Relaxed structures from a DFT study of interstitial Ti in GeSe2 (I-42d)

They can include metastable forms and reference structures, such as a clean host or a free molecule. Learned potentials proposed many of the starting structures, and made any amorphous part.

A periodic cell (Ge32Se64Ti, charge -2), relaxed in r2SCAN+rVV10:
97
Lattice="0 -11.5864 -9.6418 -11.5864 0 -9.6418 11.5864 0 -9.6418" pbc="T T T"
Ge 0.059 -9.148 -26.527
Se -1.082 -10.863 -25.341
Ge 2.933 -8.894 -24.124
Se -4.234 -9.983 -23.029
Se -1.512 -7.142 -22.96
Se 1.548 -10.415 -22.788
Ge -2.861 -11.379 -21.825
Ge 2.815 -5.873 -21.699
Ge -2.906 -5.799 -21.687
Se -7.198 -10.154 -20.633
Se -1.298 -10.09 -20.567
Se -4.421 -7.191 -20.503
Se 1.347 -7.129 -20.359
Se -1.567 -4.275 -20.43
Se 4.332 -10.09 -20.281
Ge -5.703 -11.529 -19.417
Ge 5.74 -5.828 -19.326
Ge 0.016 -11.551 -19.233
Ge -0.045 -5.575 -19.169
Ge 5.872 -11.461 -19.092
Se -10.101 -10.193 -18.447
Se -1.582 -1.547 -18.434
Se -4.327 -10.119 -18.084
Se -7.267 -7.275 -18.126
Se -1.456 -7.169 -18.085
Se 4.275 -7.224 -18.121
Se -4.416 -4.369 -18.126
Se 1.412 -10.1 -17.976
Se 7.289 -9.997 -17.884
Se 1.268 -4.13 -17.845
Ge -5.736 -8.579 -16.92
Ge -5.77 -2.915 -16.855
Ge -0.016 -8.573 -16.842
Ge 5.742 -8.523 -16.756
Ge -0.274 -2.608 -16.66
Se 2.402 -0.757 -16.274
Se -1.745 -4.381 -15.839
Se -7.036 -10.141 -15.687
Se -1.466 -10.055 -15.685
Se 4.261 -10.057 -15.721
Se -4.302 -7.151 -15.685
Se -7.241 -4.384 -15.709
Se 4.332 -4.182 -15.729
Se -10.226 -7.596 -15.632
Se 1.422 -7.176 -15.586
Se -4.394 -1.463 -15.572
Se 6.843 -7.018 -15.383
Ge 8.76 -8.529 -14.902
Ti 0.581 -0.896 -14.788
Ge 3.18 -2.396 -14.684
Ge -2.918 -8.643 -14.467
Ge -8.709 -2.978 -14.5
Ge -2.989 -3.002 -14.457
Ge 8.61 -2.91 -14.461
Ge 2.888 -8.65 -14.404
Se 1.174 -3.142 -13.801
Se 1.439 -10.234 -13.366
Se -10.165 -4.481 -13.373
Se -4.382 -10.118 -13.319
Se -7.251 -1.519 -13.333
Se -7.342 -7.435 -13.178
Se -1.472 -7.226 -13.241
Se 7.192 -4.277 -13.166
Se -4.383 -4.314 -13.072
Se -1.497 -1.583 -13.138
Se 4.628 -1.402 -13.078
Se 4.157 -7.282 -13.034
Ge 2.434 -5.69 -12.221
Ge -2.939 -11.537 -12.086
Ge -2.921 -5.838 -11.992
Ge 3.09 -0.127 -11.824
Se -1.387 -10.146 -11.005
Se -10.109 -1.52 -10.99
Se -4.396 -7.298 -10.858
Se -7.285 -4.405 -10.941
Se 4.151 -4.399 -10.913
Se -4.175 -1.304 -10.928
Se 7.187 -1.316 -10.799
Se 1.481 -7.389 -10.655
Se -1.4 -4.566 -10.706
Se 1.558 -1.477 -10.597
Ge 5.651 -5.725 -9.745
Ge -0.065 -6.136 -9.483
Se -7.033 -1.659 -8.852
Se -4.296 -4.449 -8.54
Se -1.443 -1.455 -8.458
Se 1.328 -4.532 -8.353
Se 4.412 -1.383 -8.346
Se -1.491 -7.536 -8.11
Ge -5.69 -2.945 -7.379
Ge -0.049 -2.967 -7.246
Se -4.352 -1.461 -6.12
Se -1.546 -4.351 -6.037
Se 1.413 -1.538 -6.045
Se -1.538 -1.415 -3.68
Ge 2.908 -0.038 -2.509
Ge -0.048 -0.126 -0.172

A periodic cell (Ge16Se32Ti, charge -4), relaxed in r2SCAN+rVV10:
49
Lattice="-11.5864 0 0 0 -11.5864 0 -5.7932 -5.7932 9.6418" pbc="T T T"
Ge -5.77 -5.688 0.129
Ge -11.478 -5.558 0.682
Se -9.819 -3.733 0.882
Se -7.428 -1.476 0.899
Se -4.476 -10.165 0.966
Se -7.243 -7.195 1.232
Se -10.092 -10.29 1.344
Se -1.517 -7.954 1.302
Se -1.228 -1.463 1.319
Se -4.442 -4.143 1.41
Ge -5.899 -8.823 2.331
Ge -6.026 -2.622 2.439
Ge -11.182 -2.769 2.492
Ge -11.528 -9.194 3.038
Ti -12.183 -6.565 2.999
Se -9.877 -6.618 3.126
Se -13.451 -10.742 3.575
Se -7.29 -10.175 3.609
Se -4.417 -7.498 3.605
Se -7.396 -4.17 3.629
Se -5.032 -12.617 3.772
Se -12.413 -4.264 3.85
Se -10.067 -12.838 3.942
Ge -3.088 -2.612 4.197
Ge -9.065 -8.699 4.554
Ge -2.998 -9.066 4.711
Ge -8.609 -14.333 5.069
Se -13.037 -7.302 5.496
Se -4.414 -4.332 5.541
Se -7.348 -7.363 5.861
Se -13.384 -13.236 6.15
Se -9.974 -10.306 6.213
Se -4.407 -10.099 6.308
Se -10.003 -4.232 6.285
Se -7.127 -13.093 6.443
Ge -14.569 -5.672 6.77
Ge -8.589 -5.924 7.18
Ge -14.598 -11.707 7.406
Ge -8.572 -11.57 7.577
Se -13.058 -15.966 8.102
Se -15.832 -7.162 8.136
Se -10.192 -7.282 8.324
Se -12.997 -10.19 8.383
Se -7.219 -16.093 8.485
Se -10.078 -12.985 8.765
Se -16.049 -12.87 8.84
Se -7.24 -10.128 8.815
Ge -11.713 -5.83 9.437
Ge -17.22 -5.839 9.62

A periodic cell (Ge32Se64Ti, charge -4), relaxed in r2SCAN+rVV10:
97
Lattice="0 -11.5864 -9.6418 -11.5864 0 -9.6418 11.5864 0 -9.6418" pbc="T T T"
Ge 0.088 -9.181 -25.95
Se -1.754 -10.724 -25.284
Ge -2.916 -9.048 -24.203
Se -1.337 -7.332 -23.434
Se 1.401 -10.171 -22.926
Se -4.344 -10.178 -22.683
Ge 2.727 -11.511 -21.617
Se -1.321 -4.384 -20.8
Se -4.1 -7.195 -20.733
Se 4.342 -10.159 -20.478
Se 1.496 -7.251 -20.547
Se -7.299 -10.169 -20.447
Se -1.506 -10.192 -20.384
Ge -5.56 -5.805 -19.458
Ge 0.022 -5.789 -19.431
Ge -0.023 -0.064 -19.311
Ge -0.056 -11.583 -19.123
Ge 5.896 -5.717 -19.08
Se -7.023 -7.201 -18.229
Se -1.439 -7.171 -18.152
Se -4.199 -4.321 -18.184
Se -1.464 -1.629 -18.22
Se 7.215 -10.182 -18.127
Se -4.349 -10.143 -18.143
Se 1.415 -4.381 -18.113
Se -10.177 -10.392 -17.967
Se 1.4 -10.055 -18.031
Se 4.379 -7.227 -18.023
Ge 5.74 -8.79 -16.886
Ge -5.756 -8.707 -16.879
Ge -0.029 -8.58 -16.857
Ge -5.674 -2.963 -16.894
Ge -0.03 -2.955 -16.879
Ge 5.583 -2.752 -16.749
Se -9.768 -6.631 -16.378
Se 4.238 -10.183 -15.691
Se -7.194 -10.075 -15.673
Se -4.289 -7.212 -15.726
Se -7.099 -4.395 -15.663
Se -4.245 -1.512 -15.658
Se -1.449 -10.014 -15.626
Se 1.454 -7.195 -15.63
Se -1.441 -4.388 -15.61
Se 4.14 -4.307 -15.648
Se 1.326 -1.49 -15.604
Se 7.16 -7.476 -15.548
Ge -9.013 -8.594 -14.834
Ge 2.873 -8.685 -14.438
Ge -2.902 -8.592 -14.393
Ge -2.876 -2.965 -14.358
Ge -8.486 -2.911 -14.426
Ge 2.753 -2.912 -14.334
Se 7.381 -4.29 -13.588
Se -7.296 -7.425 -13.336
Se 1.446 -10.118 -13.208
Se -4.359 -10.039 -13.209
Se 4.264 -7.214 -13.221
Se -4.289 -4.442 -13.174
Se -7.125 -1.41 -13.18
Se -1.438 -7.229 -13.119
Se 1.364 -4.361 -13.058
Se -9.888 -4.322 -13.147
Se 4.156 -1.456 -13.108
Se -1.454 -1.604 -13.035
Ge 8.803 -5.737 -12.484
Ge -8.48 -5.902 -12.063
Ge -8.698 -0.032 -12.051
Ge 2.817 -5.84 -11.89
Ge -2.907 -0.106 -11.917
Ge -2.79 -5.742 -11.828
Se 4.506 -4.403 -10.988
Se -10.241 -1.487 -11.01
Se 7.194 -1.468 -11.003
Se -1.527 -10.245 -10.854
Se -4.295 -7.172 -10.672
Se -7.19 -4.41 -10.725
Se -4.349 -1.503 -10.683
Se 1.427 -1.393 -10.655
Se 1.406 -7.155 -10.556
Se -1.386 -4.359 -10.613
Ge 5.797 -0.05 -9.711
Ge -5.856 -0.025 -9.586
Ge 0.139 -5.651 -9.074
Se 1.773 -3.846 -8.774
Se -7.39 -1.521 -8.592
Se 4.438 -1.522 -8.437
Se -1.548 -8.001 -8.339
Se -4.361 -4.247 -8.098
Se -1.377 -1.411 -8.097
Ge 0.373 -2.829 -7.223
Ti -0.515 -6.591 -6.738
Se 1.702 -1.374 -5.903
Se -0.748 -4.318 -5.781
Se -5.002 -1.168 -5.765
Ge -3.011 -2.702 -5.546
Se -1.592 -1.407 -3.922
Ge -2.892 -0.057 -2.567

A periodic cell (Ge32Se64Ti, charge -3, atomic moments summing to 0.8 μB), relaxed in r2SCAN+rVV10:
97
Lattice="0 -11.5864 -9.6418 -11.5864 0 -9.6418 11.5864 0 -9.6418" pbc="T T T"
Ge -0.321 -9.257 -26.19
Se -1.958 -10.778 -25.322
Ge -2.993 -9.056 -24.143
Se -1.321 -7.393 -23.41
Se 1.386 -9.889 -23.118
Se -4.436 -10.206 -22.649
Ge 2.683 -11.378 -21.791
Se -4.099 -7.193 -20.756
Se -1.318 -4.393 -20.806
Se 4.268 -10.119 -20.527
Se 1.54 -7.216 -20.484
Se -1.54 -10.173 -20.408
Se -7.354 -10.149 -20.389
Ge -0.001 -5.782 -19.409
Ge -0.074 -0.137 -19.316
Ge -5.886 -11.57 -19.177
Ge -0.066 -11.552 -19.156
Ge 5.877 -5.683 -19.015
Se 7.156 -10.164 -18.214
Se -1.451 -7.193 -18.161
Se -7 -7.147 -18.249
Se -4.213 -4.285 -18.215
Se -1.546 -1.655 -18.22
Se -4.355 -10.122 -18.088
Se 1.404 -10.053 -18.055
Se 1.364 -4.377 -18.065
Se 4.358 -7.198 -17.977
Se -10.311 -10.425 -17.916
Ge 5.718 -8.802 -16.892
Ge -5.696 -8.596 -16.879
Ge -0.031 -8.593 -16.866
Ge -5.725 -2.958 -16.938
Ge -0.124 -2.975 -16.865
Ge 5.592 -2.737 -16.693
Se -9.606 -6.946 -16.163
Se 4.221 -10.203 -15.705
Se -7.184 -9.95 -15.655
Se -4.261 -7.134 -15.671
Se -7.141 -4.384 -15.687
Se -1.461 -10.013 -15.625
Se 1.44 -7.213 -15.628
Se -1.506 -4.407 -15.576
Se 4.136 -4.302 -15.628
Se -4.338 -1.528 -15.633
Se 1.251 -1.51 -15.614
Se 7.134 -7.487 -15.548
Ge -8.629 -8.39 -14.545
Ge 2.865 -8.708 -14.441
Ge -2.874 -8.565 -14.374
Ge -8.49 -2.894 -14.418
Ge 2.694 -2.924 -14.367
Ge -2.951 -2.979 -14.343
Se 7.411 -4.303 -13.6
Se 4.269 -7.224 -13.256
Se 4.084 -1.335 -13.274
Se 1.438 -10.124 -13.193
Se -4.337 -10.014 -13.215
Se -9.881 -4.359 -13.168
Se -7.075 -7.279 -13.066
Se -1.419 -7.225 -13.061
Se -4.304 -4.44 -13.078
Se 1.35 -4.366 -13.053
Se -7.14 -1.411 -13.144
Se -1.53 -1.62 -13.019
Ge 8.831 -5.759 -12.502
Ge -8.717 -0.034 -12.017
Ge -8.473 -5.779 -11.92
Ge 2.838 -5.843 -11.92
Ge -2.967 -0.105 -11.893
Ge -2.779 -5.75 -11.762
Se 7.126 -1.46 -11.062
Se 4.511 -4.375 -11.048
Se -10.229 -1.525 -10.981
Se 1.347 -1.276 -10.892
Se -1.531 -10.271 -10.849
Se -4.357 -7.142 -10.652
Se 1.476 -7.182 -10.559
Se -7.192 -4.296 -10.6
Se -4.385 -1.485 -10.608
Se -1.343 -4.437 -10.48
Ge 6.043 -5.77 -9.869
Ge 5.729 -0.049 -9.77
Ge 0.238 -5.718 -9.022
Se 1.798 -3.811 -8.852
Se -1.632 -7.899 -8.45
Se 4.377 -1.508 -8.476
Se -7.401 -1.441 -8.462
Se -4.362 -4.224 -8.053
Se -1.348 -1.417 -8.133
Ge 0.403 -2.84 -7.271
Ti -0.435 -6.689 -6.637
Se 1.67 -1.384 -5.891
Se -0.686 -4.376 -5.838
Se -4.935 -1.19 -5.703
Ge -2.953 -2.708 -5.522
Se -1.563 -1.406 -3.893
Ge -2.903 -0.061 -2.573

A periodic cell (Ge16Se32Ti, charge -3, atomic moments summing to 0.8 μB), relaxed in r2SCAN+rVV10 with forces of up to 0.14 eV/Å left:
49
Lattice="-11.5864 0 0 0 -11.5864 0 -5.7932 -5.7932 9.6418" pbc="T T T"
Ge -5.87 -5.757 0.04
Ge -11.628 -5.752 0.369
Se -10.209 -10.129 0.788
Se -1.629 -1.596 0.861
Se -7.013 -1.571 1.034
Se -7.289 -7.245 1.203
Se -4.328 -4.426 1.226
Se -4.289 -10.124 1.298
Se -1.424 -7.394 1.462
Se -10.403 -4.195 1.636
Ge -11.566 -9.096 2.407
Ge -5.71 -2.943 2.426
Ge -5.767 -8.59 2.467
Ge -11.984 -2.595 2.733
Se -9.382 -12.504 3.055
Se -7.248 -10.265 3.318
Se -12.705 -10.883 3.538
Se -13.479 -4.399 3.513
Se -10.226 -7.6 3.72
Se -7.216 -4.269 3.681
Se -4.434 -13.029 3.75
Se -4.659 -7.054 3.811
Ge -2.786 -8.58 4.428
Ge -8.502 -14.045 4.603
Ti -11.233 -12.453 4.671
Ge -8.653 -9.02 4.757
Ge -3.088 -3.014 4.924
Se -10.446 -14.756 5.617
Se -4.299 -10.023 5.913
Se -13.094 -7.124 5.974
Se -7.026 -12.95 6.169
Se -10.109 -10.464 6.151
Se -7.31 -7.83 6.193
Se -13.258 -13.191 6.318
Se -4.44 -4.311 6.33
Ge -8.864 -5.883 6.589
Ge -14.644 -11.402 7.276
Ge -14.463 -5.84 7.318
Ge -8.585 -11.79 7.468
Se -7.342 -16.157 8.079
Se -10.093 -7.233 8.286
Se -13.012 -10.075 8.375
Se -15.946 -7.327 8.417
Se -12.998 -15.962 8.564
Se -10.173 -13.105 8.666
Se -15.928 -12.856 8.672
Se -7.329 -10.225 8.713
Ge -5.97 -5.889 9.438
Ge -11.393 -5.811 9.564

A periodic cell (Ge32Se64Ti, charge -3, atomic moments summing to 0.8 μB), relaxed in r2SCAN+rVV10:
97
Lattice="0 -11.5864 -9.6418 -11.5864 0 -9.6418 11.5864 0 -9.6418" pbc="T T T"
Ge 0.007 -9.12 -26.547
Se -1.088 -10.822 -25.32
Ge 2.911 -8.893 -24.179
Se -4.221 -9.985 -23.02
Se -1.502 -7.138 -22.982
Se 1.56 -10.375 -22.77
Ge -2.853 -11.398 -21.826
Ge 2.828 -5.889 -21.73
Ge -2.87 -5.792 -21.688
Se -7.194 -10.178 -20.616
Se -1.292 -10.089 -20.575
Se -4.395 -7.175 -20.503
Se 1.349 -7.12 -20.371
Se -1.538 -4.273 -20.417
Se 4.343 -10.065 -20.274
Ge -5.709 -11.563 -19.405
Ge 5.746 -5.837 -19.342
Ge 0.037 -11.537 -19.242
Ge 5.885 -11.428 -19.086
Ge -0.011 -5.563 -19.149
Se -10.13 -10.185 -18.442
Se -1.571 -1.566 -18.43
Se -4.332 -10.121 -18.111
Se -7.25 -7.264 -18.145
Se -1.422 -7.175 -18.086
Se 4.28 -7.225 -18.137
Se -4.407 -4.358 -18.136
Se 1.431 -10.089 -17.977
Se 7.298 -9.976 -17.855
Se 1.288 -4.121 -17.817
Ge -5.735 -8.586 -16.927
Ge -5.753 -2.9 -16.861
Ge 0.01 -8.57 -16.827
Ge 5.743 -8.495 -16.743
Ge -0.262 -2.59 -16.609
Se 2.357 -0.811 -16.272
Se -7.087 -10.16 -15.771
Se -1.759 -4.398 -15.836
Se -1.45 -10.057 -15.689
Se 4.263 -10.051 -15.729
Se -10.221 -7.566 -15.682
Se -4.279 -7.151 -15.716
Se -7.245 -4.37 -15.74
Se 4.426 -4.229 -15.678
Se 1.438 -7.17 -15.562
Se -4.387 -1.457 -15.564
Se 6.806 -6.989 -15.349
Ge 8.744 -8.515 -14.927
Ge 3.214 -2.374 -14.737
Ti 0.501 -0.843 -14.692
Ge -2.92 -8.651 -14.483
Ge -8.705 -2.973 -14.51
Ge -2.987 -3.013 -14.454
Ge 8.623 -2.895 -14.465
Ge 2.897 -8.662 -14.387
Se 1.252 -3.12 -13.775
Se 1.439 -10.237 -13.351
Se -4.388 -10.14 -13.358
Se -10.156 -4.483 -13.389
Se -7.257 -1.508 -13.338
Se -7.343 -7.434 -13.235
Se -1.481 -7.243 -13.243
Se -4.404 -4.335 -13.097
Se 7.222 -4.259 -13.146
Se -1.501 -1.636 -13.083
Se 4.652 -1.37 -13.085
Se 4.168 -7.323 -12.995
Ge 2.437 -5.707 -12.235
Ge -2.94 -11.526 -12.086
Ge -2.928 -5.837 -12.014
Ge 3.119 -0.108 -11.845
Se -1.385 -10.141 -11.006
Se -7.284 -4.418 -10.961
Se -10.123 -1.527 -10.984
Se -4.403 -7.306 -10.889
Se 4.164 -4.398 -10.936
Se -4.165 -1.321 -10.916
Se -1.39 -4.542 -10.77
Se 7.198 -1.295 -10.78
Se 1.484 -7.376 -10.63
Se 1.578 -1.454 -10.607
Ge 5.664 -5.712 -9.757
Ge -0.082 -6.101 -9.503
Se -7.03 -1.686 -8.821
Se -4.276 -4.465 -8.578
Se -1.43 -1.431 -8.464
Se 1.324 -4.493 -8.393
Se 4.431 -1.37 -8.354
Se -1.516 -7.451 -8.13
Ge -5.674 -2.991 -7.372
Ge -0.047 -2.952 -7.258
Se -4.333 -1.47 -6.149
Se -1.539 -4.339 -6.046
Se 1.414 -1.528 -6.048
Se -1.53 -1.404 -3.674
Ge 2.898 -0.047 -2.489
Ge -0.056 -0.126 -0.152

A periodic cell (Ge16Se32Ti, charge -1, atomic moments summing to 0.7 μB), relaxed in r2SCAN+rVV10 with forces of up to 0.15 eV/Å left:
49
Lattice="-11.5864 0 0 0 -11.5864 0 -5.7932 -5.7932 9.6418" pbc="T T T"
Ge -11.475 -5.649 0.656
Se -4.449 -10.084 0.973
Se -9.818 -3.866 0.984
Se -7.22 -7.153 1.111
Se -7.34 -1.412 1.075
Se -1.726 -7.822 1.277
Se -4.407 -4.222 1.26
Se -1.291 -1.494 1.255
Se -10.231 -10.254 1.408
Ge -5.878 -8.716 2.271
Ge -11.255 -2.779 2.437
Ge -5.924 -2.781 2.403
Ge -11.929 -9.24 2.784
Ti -12.175 -6.699 3.087
Se -9.744 -6.827 3.446
Se -7.361 -10.076 3.509
Se -4.614 -12.838 3.591
Se -13.567 -10.773 3.599
Se -7.311 -4.237 3.65
Se -4.461 -7.45 3.659
Se -12.574 -4.324 3.729
Se -10.116 -12.883 3.885
Ge -3.052 -2.799 4.643
Ge -3.102 -9.07 4.766
Ge -8.663 -8.51 4.761
Ge -8.599 -14.344 4.971
Se -13.083 -7.375 5.576
Se -4.46 -4.419 5.757
Se -10.005 -10.033 6.032
Se -7.15 -7.215 6.051
Se -13.298 -13.168 6.234
Se -7.127 -12.931 6.176
Se -10.011 -4.198 6.221
Se -4.507 -10.155 6.313
Ge -14.536 -5.789 6.918
Ge -8.623 -5.811 7.25
Ge -8.546 -11.44 7.366
Ge -14.646 -11.671 7.458
Se -13.059 -16.008 8.164
Se -10.158 -12.894 8.344
Se -15.84 -7.239 8.251
Se -13.052 -10.114 8.364
Se -10.135 -7.252 8.392
Se -7.163 -16.007 8.467
Se -16.041 -12.951 8.842
Se -7.215 -10.135 8.794
Ge -11.667 -5.818 9.496
Ge -11.555 -11.475 9.603
Ge -17.267 -5.846 9.622

A periodic cell (Ge32Se64Ti, charge -1, atomic moments summing to 0.7 μB), relaxed in r2SCAN+rVV10:
97
Lattice="0 -11.5864 -9.6418 -11.5864 0 -9.6418 11.5864 0 -9.6418" pbc="T T T"
Ge -0.292 -9.235 -26.143
Se -1.92 -10.752 -25.305
Ge -3.041 -9.043 -24.167
Se -1.399 -7.369 -23.405
Se 1.403 -9.871 -23.167
Se -4.432 -10.196 -22.652
Ge 2.789 -11.354 -21.887
Se -4.13 -7.236 -20.661
Se -1.319 -4.413 -20.748
Se 4.315 -10.069 -20.594
Se -1.527 -10.118 -20.482
Se 1.516 -7.224 -20.538
Se -7.326 -10.163 -20.337
Ge 0.021 -5.817 -19.369
Ge 0.011 -11.461 -19.284
Ge -0.062 -0.141 -19.263
Ge -5.84 -11.581 -19.148
Ge 5.828 -5.795 -19.123
Se 7.127 -10.18 -18.17
Se -6.993 -7.168 -18.236
Se -4.209 -4.269 -18.175
Se -1.537 -1.652 -18.171
Se 1.472 -10.024 -18.106
Se -1.428 -7.223 -18.128
Se 1.387 -4.391 -18.059
Se -4.307 -10.143 -18.044
Se 4.303 -7.236 -18.013
Se -10.303 -10.366 -17.897
Ge 5.665 -8.813 -16.89
Ge -5.652 -8.584 -16.884
Ge 0.018 -8.624 -16.862
Ge -5.723 -2.908 -16.935
Ge -0.109 -3.003 -16.847
Ge 5.66 -2.864 -16.755
Se -9.614 -6.814 -16.087
Se 4.219 -10.225 -15.666
Se -7.212 -9.933 -15.725
Se -7.132 -4.332 -15.678
Se -1.43 -10.044 -15.645
Se 7.092 -7.481 -15.567
Se 1.456 -7.243 -15.589
Se -4.237 -7.136 -15.646
Se -1.499 -4.429 -15.567
Se 4.224 -4.351 -15.581
Se -4.333 -1.52 -15.603
Se 1.301 -1.541 -15.629
Ge -8.64 -8.391 -14.608
Ge 2.866 -8.738 -14.394
Ge -2.828 -8.586 -14.391
Ge -8.508 -2.851 -14.431
Ge 2.757 -2.935 -14.382
Ge -2.939 -2.991 -14.34
Se 7.312 -4.406 -13.436
Se 4.182 -1.318 -13.374
Se -4.304 -10.068 -13.279
Se 4.285 -7.258 -13.214
Se -7.139 -7.2 -13.196
Se -9.955 -4.269 -13.192
Se 1.434 -10.147 -13.142
Se -1.392 -7.255 -13.055
Se -4.28 -4.452 -13.062
Se 1.393 -4.349 -13.052
Se -7.143 -1.403 -13.137
Se -1.508 -1.617 -13.037
Ge 8.823 -5.822 -12.355
Ge -8.562 -5.748 -11.99
Ge -8.698 -0.035 -11.971
Ge 2.855 -5.852 -11.919
Ge -2.944 -0.104 -11.914
Ge -2.772 -5.795 -11.77
Se 4.512 -4.38 -11.023
Se 7.141 -1.447 -11.019
Se 1.408 -1.222 -11.006
Se -10.185 -1.521 -10.883
Se -1.492 -10.25 -10.809
Se -4.365 -7.236 -10.732
Se -7.199 -4.334 -10.67
Se -4.358 -1.481 -10.616
Se 1.502 -7.195 -10.541
Se -1.347 -4.461 -10.47
Ge 6.031 -5.748 -9.81
Ge 5.712 -0.019 -9.782
Ge 0.271 -5.708 -9.053
Se 1.823 -3.827 -8.865
Se 4.368 -1.483 -8.493
Se -1.679 -7.817 -8.37
Se -7.338 -1.434 -8.368
Se -1.28 -1.352 -8.312
Se -4.389 -4.331 -8.201
Ge 0.41 -2.752 -7.372
Ti -0.467 -6.7 -6.642
Se -0.877 -4.312 -6.071
Se 1.621 -1.351 -5.902
Se -4.617 -1.339 -5.905
Ge -2.925 -2.849 -5.076
Se -1.496 -1.445 -3.724
Ge -2.904 -0.029 -2.493

A periodic cell (Ge16Se32Ti, atomic moments summing to 2.9 μB), relaxed in r2SCAN+rVV10 with forces of up to 0.14 eV/Å left:
49
Lattice="-11.5864 0 0 0 -11.5864 0 -5.7932 -5.7932 9.6418" pbc="T T T"
Ge -5.838 -11.573 0.038
Ge -11.531 -11.503 0.154
Se -10.175 -4.379 0.827
Se -1.473 -7.205 0.998
Se -7.22 -7.212 1.107
Se -4.413 -10.101 1.2
Se -4.351 -4.352 1.162
Se -7.249 -1.461 1.232
Se -1.314 -1.287 1.616
Se -10.268 -10.23 1.72
Ge -11.573 -3.192 2.297
Ge -5.818 -8.603 2.407
Ge -5.797 -2.945 2.413
Ge -11.665 -8.343 2.603
Se -9.866 -13.415 3.331
Se -13.522 -9.938 3.341
Se -9.866 -6.875 3.545
Se -13.04 -4.577 3.521
Se -4.303 -13.103 3.578
Se -4.451 -7.092 3.632
Se -7.153 -4.509 3.62
Se -7.248 -10.003 3.655
Ti -11.599 -11.602 3.836
Ge -14.353 -2.963 4.689
Ge -8.72 -8.499 4.774
Ge -3.094 -8.58 4.89
Ge -8.56 -3.094 4.882
Se -12.785 -12.98 5.712
Se -10.302 -10.141 5.758
Se -7.27 -12.981 5.897
Se -4.251 -4.313 5.975
Se -4.421 -10.049 6.146
Se -13.097 -7.255 6.061
Se -7.25 -7.258 6.178
Se -10.072 -4.319 6.202
Ge -14.407 -11.569 7.097
Ge -8.816 -11.597 7.058
Ge -14.499 -5.77 7.265
Ge -8.633 -5.784 7.391
Se -15.936 -13.089 8.218
Se -7.323 -10.164 8.225
Se -10.211 -13.033 8.315
Se -13.031 -10.091 8.413
Se -13.086 -15.919 8.479
Se -15.951 -7.182 8.507
Se -7.222 -15.884 8.601
Se -10.104 -7.215 8.559
Ge -5.842 -11.666 9.359
Ge -11.58 -11.549 9.557

A periodic cell (Ge16Se32Ti, charge -3, atomic moments summing to 2.2 μB), relaxed in r2SCAN+rVV10 with forces of up to 0.12 eV/Å left:
49
Lattice="-11.5864 0 0 0 -11.5864 0 -5.7932 -5.7932 9.6418" pbc="T T T"
Ge -5.839 -5.783 0.074
Ge -11.64 -5.659 0.365
Se -10.251 -10.129 0.844
Se -1.681 -1.545 0.891
Se -7.023 -1.572 0.987
Se -4.231 -10.201 1.14
Se -7.211 -7.272 1.271
Se -4.328 -4.432 1.283
Se -1.431 -7.307 1.424
Se -10.415 -4.098 1.625
Ge -11.573 -8.955 2.395
Ge -5.704 -8.761 2.412
Ge -5.734 -2.924 2.423
Ge -12.005 -2.541 2.763
Se -9.388 -12.449 3.056
Se -7.27 -10.349 3.268
Se -13.466 -4.391 3.54
Se -12.845 -10.667 3.574
Se -4.326 -7.268 3.615
Se -10.148 -7.546 3.685
Se -7.247 -4.23 3.681
Se -4.452 -13.024 3.751
Ge -8.528 -13.985 4.602
Ti -11.323 -12.383 4.72
Ge -8.622 -9.047 4.735
Ge -14.405 -8.792 4.756
Ge -3.109 -3.015 4.938
Se -10.461 -14.694 5.627
Se -7.211 -7.755 6.036
Se -13.072 -7.221 6.037
Se -10.153 -10.439 6.139
Se -4.393 -10.108 6.058
Se -7.05 -12.924 6.193
Se -13.23 -13.178 6.304
Se -4.489 -4.366 6.285
Ge -8.839 -5.88 6.511
Ge -14.503 -5.849 7.291
Ge -14.617 -11.491 7.365
Ge -8.62 -11.745 7.46
Se -7.376 -16.158 8.067
Se -10.067 -7.297 8.169
Se -12.962 -16.024 8.466
Se -13.033 -10.106 8.453
Se -15.954 -7.297 8.472
Se -10.13 -13.105 8.7
Se -15.951 -12.856 8.748
Se -7.345 -10.162 8.676
Ge -11.359 -5.895 9.473
Ge -6.021 -5.862 9.457

A periodic cell (Ge16Se32Ti, charge +3, net moment 1 μB), relaxed in HSE06 with forces of up to 0.12 eV/Å left:
49
Lattice="-11.5864 0 0 0 -11.5864 0 -5.7932 -5.7932 9.6418" pbc="T T T"
Se -1.043 -7.501 0.979
Se -4.758 -4.095 0.971
Se -1.34 -1.461 1.148
Se -10.004 -10.225 1.194
Se -4.457 -10.123 1.174
Se -7.399 -7.214 1.22
Se -9.983 -4.389 1.24
Se -7.374 -1.366 1.166
Ti -2.893 -5.787 1.387
Ge -5.852 -8.629 2.323
Ge -11.524 -2.941 2.309
Ge -11.376 -8.903 2.538
Ge -6.005 -2.675 2.528
Se -13.148 -4.44 3.34
Se -4.233 -7.136 3.364
Se -4.305 -13.01 3.524
Se -13.073 -10.172 3.519
Se -10.21 -13.107 3.646
Se -7.15 -10.055 3.665
Se -10.125 -7.331 3.733
Se -7.227 -4.26 3.73
Ge -14.38 -8.607 4.696
Ge -2.994 -2.987 4.694
Ge -8.751 -14.467 4.907
Ge -8.626 -8.711 4.932
Se -13.069 -13.118 5.785
Se -4.314 -10.061 5.788
Se -12.996 -7.174 5.928
Se -4.38 -4.405 5.935
Se -7.289 -13.038 6.126
Se -10.107 -10.15 6.125
Se -7.238 -7.271 6.144
Se -10.126 -4.346 6.106
Ge -14.489 -11.594 6.914
Ge -14.477 -5.79 7.154
Ge -8.695 -11.589 7.318
Ge -8.677 -5.786 7.299
Se -15.936 -12.989 8.145
Se -13.044 -10.201 8.144
Se -13.063 -15.934 8.36
Se -7.183 -15.942 8.443
Se -15.897 -7.236 8.354
Se -10.156 -7.209 8.462
Se -9.946 -12.928 8.901
Se -7.416 -10.255 8.89
Ge -17.114 -11.566 9.564
Ge -11.849 -11.62 9.555
Ge -17.294 -5.797 9.591
Ge -11.658 -5.779 9.594
